DFT results

| crystal | symmetry | case | expt. | method | cell volume per atom [Å³/atom] |
|---|---|---|---|---|---|
| gold indium bismuth antimonide Au₂InBi₂Sb | P4̄m2, tetragonal | - | - | DFT-r2SCAN | 27 |
| CaGePRu₂ | I4mm, tetragonal | - | - | DFT-HSE06 | 17 |
| chalcopyrite MgSiN2 | I-42d | - | - | DFT (LDA) | 10 |
| Ca₈GeP₂Sn | I4/mmm, tetragonal | under 2 GPa pressure | - | DFT-PBEsol | 28 |
| As₂In₄NSb | I4̄, tetragonal | - | - | SevenNet-l3i5+D3(BJ) (machine-learned potential) | 26 |
| chalcopyrite cadmium germanium phosphide | I4̄2d, tetragonal | -0.5% strain applied along the [001] axis | unstrained CdGeP2 (I-42d): volume = 22.15 Å³/atom (diffraction) | DFT-HSE06 | 22 |
| TaMo6 | R-3m | +1% biaxial strain in the (0001) plane | - | r²SCAN+SOC | 16 |
| magnesium palladium platinum hydride Mg₂PdPtH₈ | C2/m, monoclinic | - | - | DFT-HSE06 | 9 |